Within optB88-vdW, WSe2 (P63/mmc) (on the lattice of WS2) is found to have a hole mass (harmonic mean over directions) of 0.828 m_e, a shear modulus (Hill average) of 67.52 GPa, a Young's modulus (Hill average) of 168.9 GPa, an elastic constant C11 of 274.8 GPa and an elastic constant C12 of 68.04 GPa. Experimentally, WSe2 (P63/mmc) has a Young's modulus of 258.6 GPa (monolayer). Experimentally, WSe2 (monolayer, P63/mmc) has a hole mass of 0.45 m_e (monolayer, temperature dependence of Shubnikov-de Haas oscillation amplitude). ZnSnO2 (P-6m2) (on the lattice of CuZnO2) was studied in revPBE, where its density of states within about 0.2 eV of the Fermi level equals 0.209 states/eV per atom and its mean Fermi velocity equals 5.212 10⁵ m/s. Within r2SCAN meta-GGA, Sr-åkermanite (strontium magnesium disilicate) (on the lattice of Sr2MgGe2O7) is found to have a mean distance to the nearest neighbour of 1.829 Å and a mean distance from the Si site to its 4 nearest neighbours of 1.646 Å. Within DFT (PBE), GeWO5 (Pm) (on the lattice of SnWO5) (remark: doubtful) is found to have a density of states within about 0.2 eV of the Fermi level of 0.081 states/eV per atom.